## Ag2TlGaSSe3 (P1, #1)
PET-OMAD-S (machine-learned potential) results
average volume per atom: 25.4 Å³ per atom

## Hg5S4Se (Imm2, #44)
PBEsol results
average volume per atom: 26.0 Å³ per atom

## In2AlN3 (P-3m1, #164), biaxial ε∥ = -1.6%, (0001) plane
r2SCAN results
average volume per atom: 10.9 Å³ per atom

## YNi2SiP (Fmm2, #42)
PET-OMat-S (machine-learned potential) results
average volume per atom: 14.4 Å³ per atom

## NaAgF6 (R-3, #148), +1% uniaxial strain parallel to [1-100]
r2SCAN results
remark: doubtful: two programs disagree under PBEsol
average volume per atom: 13.9 Å³ per atom

## Cd2Be4S3Se3 (P3m1, #156)
vdW-DF3-opt2 results
average volume per atom: 19.2 Å³ per atom

## TaTi3C2N2 (I4/mmm)
vdW-DF results
average volume per atom: 10.5 Å³ per atom

## Ca3SiO (Imma, #74)
PBEsol results
average volume per atom: 20.3 Å³ per atom
observed: Ca3SiO (Pnma): volume = 20.98 Å³/atom (diffraction)

## NiAs-type scandium monotelluride
PET-OMAD-S (machine-learned potential) results
average volume per atom: 24.5 Å³ per atom

## PtAg3 (Pm-3m, #221), at 4 GPa
HSE06 results
average volume per atom: 16.3 Å³ per atom

## HgCd3Te4 (I-42m, #121)
PET-OMAD-S (machine-learned potential) results
average volume per atom: 34.4 Å³ per atom

## CsClF6 (R-3m, #166), +2% uniaxial strain parallel to [11-20]
r2SCAN results
remark: doubtful: two programs disagree under PBEsol
average volume per atom: 18.0 Å³ per atom

## SnGe5Si2 (P3m1, #156)
r2SCAN results
average volume per atom: 23.5 Å³ per atom

## SnPbSi2O8 (P2/m, #10)
PET-OMAD-S (machine-learned potential) results
average volume per atom: 10.4 Å³ per atom

## VPdSb (F-43m), at 2.5 GPa
MACE-MPA-0 (machine-learned potential) results
average volume per atom: 19.3 Å³ per atom

## Al5C3N (P6_3mc, #186), biaxial ε∥ = +2%, (0001) plane
PET-MAD-S 1.6+D3(BJ) (machine-learned potential) results
average volume per atom: 11.6 Å³ per atom
observed: unstrained Al5C3N (P63mc): volume = 11.22 Å³/atom (diffraction)

## SrRhGa (P4/nmm, #129), biaxial ε∥ = -0.75%, (001) plane
r2SCAN results
average volume per atom: 23.8 Å³ per atom

## Ti2Pt2GeSi (R3m, #160), biaxial ε∥ = -1%, (0001) plane
PBEsol results
average volume per atom: 16.7 Å³ per atom

## rhombohedral BaTiO3 (R3m), -1.6% biaxial strain in the (11-20) plane
r2SCAN results
average volume per atom: 12.7 Å³ per atom
observed: unstrained BaTiO3 (R3m): volume = 12.83 Å³/atom (diffraction)

## MgZnO2 (P-4m2, #115), biaxial ε∥ = +1%, (001) plane
PET-OMat-S (machine-learned potential) results
average volume per atom: 12.4 Å³ per atom

## Nb3Rh (Pm-3n)
HSE06 results
average volume per atom: 16.8 Å³ per atom
observed: volume = 16.73 Å³/atom (diffraction)

## MgHgTe2 (Cm, #8)
r2SCAN results
average volume per atom: 34.6 Å³ per atom

## Sr2ScSbO6 (Fm-3m, #225)
r2SCAN results
average volume per atom: 13.1 Å³ per atom

## MgZr (P-3m1)
TM results
average volume per atom: 22.8 Å³ per atom